SrCaPb2O6 [Pmc21] | r²SCAN | enthalpy of formation -1.94 eV atom⁻¹
Mg2CdSe3 [Cmc2_1] | r²SCAN | enthalpy of formation -1.23 eV atom⁻¹
CuGaGe [P4/nmm] | HSE06 (remark: doubtful: it includes the strain energy of another functional's geometry) | enthalpy of formation 0.05 eV atom⁻¹
Mg2HgZn2Te5 [R3m] | HSE06 | enthalpy of formation -0.71 eV atom⁻¹
CsMgAuSeS [C2/m] | r²SCAN | enthalpy of formation -1.19 eV atom⁻¹
Hg7Se3Te4 [R3m] | PBEsol | enthalpy of formation -0.16 eV atom⁻¹
Y2AgAuTe [P-6m2] | PBEsol | enthalpy of formation -0.79 eV atom⁻¹
CuAgSn [R-3m] | r²SCAN | enthalpy of formation 0.11 eV atom⁻¹
ordered NaCd0.5Zn1.5Al0.5Ga0.5O4 [P1] | HSE06 | enthalpy of formation -1.84 eV atom⁻¹
Fr2NbOF5 [I4mm] | BLYP (remark: doubtful: it includes the strain energy of another functional's geometry) | enthalpy of formation -3.09 eV atom⁻¹
Ag2HgSiS2Te2 [Fmm2] | LDA | enthalpy of formation -0.21 eV atom⁻¹
H2MgO2 [Cm] | MACE-MPA-0 (machine-learned potential) | enthalpy of formation -1.88 eV atom⁻¹ [observed: H2MgO2 (brucite, P-3m1): formation enthalpy = -924.5 kJ/mol, or -1.9164 eV/atom (298 K, calorimetry)]
HfTi2Ag2NiAl3 [Amm2] | PBEsol | enthalpy of formation -0.31 eV atom⁻¹
Ti2Te5Se [Pm] | rVV10 | enthalpy of formation -0.49 eV atom⁻¹
ZrTi3N4 [I4/mmm] | HSE06 (remark: doubtful: it includes the strain energy of another functional's geometry) | enthalpy of formation -1.77 eV atom⁻¹
Al2Se3 [Cc] | r²SCAN | enthalpy of formation -1.01 eV atom⁻¹ [observed: formation enthalpy = -569 kJ/mol, or -1.18 eV/atom (298 K, thermochemical tables)]
Ca4Ga2Al [R-3m] | r²SCAN | enthalpy of formation -0.33 eV atom⁻¹
ordered Ga0.5Al0.5P [C2/m] | PET-OMat-S+D3(BJ) (machine-learned potential) | enthalpy of formation -0.29 eV atom⁻¹
Hg2Sn2BiAs3 [C2] | optB86b-vdW (remark: doubtful: it includes the strain energy of another functional's geometry) | enthalpy of formation 0.08 eV atom⁻¹
K2HgBr2Cl2 [C2/m] | PET-OMat-S+D3(BJ) (machine-learned potential) | enthalpy of formation -1.53 eV atom⁻¹
Ca3Ag2Al [Cmmm] | PET-MAD-S 1.6 (machine-learned potential) | enthalpy of formation -0.27 eV atom⁻¹
SrCa2PbTe3Se [Pm] | PBEsol | enthalpy of formation -1.40 eV atom⁻¹
HfRh2Cu [Fm-3m] | SevenNet-l3i5 (machine-learned potential) | enthalpy of formation -0.67 eV atom⁻¹
K3MgZnBiO6 [C2] | HSE06 | enthalpy of formation -1.51 eV atom⁻¹